CaNH (Pnma) by DFT-HSE06 → computed band gap E_g 3.41 eV
AgHg4O4F (No. 15) by DFT-HSE06 → computed band gap E_g 0.00 eV
K2AuH4 (potassium gold hydride) (No. 139) by DFT-r2SCAN → computed band gap E_g 0.00 eV
intermetallic Ho3Al2 (No. 136) by DFT-r2SCAN (remark: 4f levels left out) → computed band gap E_g 0.00 eV
BaPbBr4 (barium lead bromide) (No. 26) by r2SCAN+rVV10 → computed band gap E_g 3.44 eV
Hf5Sn2Se12 (C2/m) by DFT-HSE06 → computed band gap E_g 1.43 eV
tavorite-type Fe(SO4)F (No. 15) by r2SCAN+U → computed band gap E_g 2.73 eV
CsBaSb (P4/nmm) by r2SCAN+rVV10 → computed band gap E_g 1.47 eV
Cs3Li3As2 (R-3m) by DFT-HSE06 → computed band gap E_g 1.75 eV
intermetallic RbHgBi (No. 194) by DFT-HSE06 → computed band gap E_g 0.00 eV
K5Na3Pt4As8 (potassium sodium platinum arsenide) (No. 25) by DFT-HSE06 → computed band gap E_g 0.51 eV
Ca2RhH5 (calcium rhodium hydride) (No. 129) by evGW0 → computed band gap E_g 1.44 eV
U2CoSb4 (P-4m2) by r2SCAN+rVV10 → computed band gap E_g 0.00 eV
Cs2AsF5 (No. 8) by GW (G0W0@r2SCAN) → computed band gap E_g 7.96 eV
BeB2O4 (No. 148) by an optimally tuned hybrid → computed band gap E_g 11.50 eV
Sr7Mn3F20 (strontium manganese fluoride) (No. 166) by r2SCAN+U → computed band gap E_g 4.11 eV
Hg2WO4 (C2/c) by r2SCAN+U → computed band gap E_g 2.48 eV
intermetallic CsPtTl (No. 62) by DFT-r2SCAN → computed band gap E_g 0.00 eV
RbLi2Sb (rubidium lithium antimonide) (No. 225) by r2SCAN+rVV10 → computed band gap E_g 1.53 eV
intermetallic CrFeAl2 (No. 225) by DFT-r2SCAN → computed band gap E_g 0.00 eV
RbZnPO4 (P21) by DFT-r2SCAN → computed band gap E_g 4.49 eV
SrLu2O4 (strontium lutetium oxide) (No. 63) by DD-r2SCANH with spin-orbit coupling → computed band gap E_g 5.81 eV
intermetallic TaMn (No. 221) by DFT-r2SCAN → computed band gap E_g 0.00 eV
NaInTe2 (sodium indium telluride) (No. 140) by r2SCAN+rVV10 → computed band gap E_g 0.95 eV
MnHfO3 (Cmcm) by r2SCAN+U → computed band gap E_g 2.56 eV
Lu3YTe6 (lutetium yttrium telluride) (No. 12) by DFT-HSE06 → computed band gap E_g 1.22 eV
alpha-U by DFT-r2SCAN → computed band gap E_g 0.00 eV; vs measured: band gap 0 eV (a metal, no gap)
PbAuF8 (lead gold fluoride) (No. 1) by DFT-r2SCAN → computed band gap E_g 1.21 eV
Li2MgGeO4 (No. 20) by DFT-HSE06 → computed band gap E_g 5.74 eV; vs measured: Li2MgGeO4 (orthorhombic Pmn2_1, Pmn21): band gap 5.47 eV (powder, 300 K, diffuse reflectance spectroscopy)
CaTi2O4 (calcium titanium oxide) (No. 63) by r2SCAN+U → computed band gap E_g 1.26 eV
Li4Mg3GeAs2 (P3m1) by DFT-HSE06 → computed band gap E_g 0.67 eV
V2MoO8 (vanadium molybdenum oxide) (No. 1) by DFT-HSE06 → computed band gap E_g 3.44 eV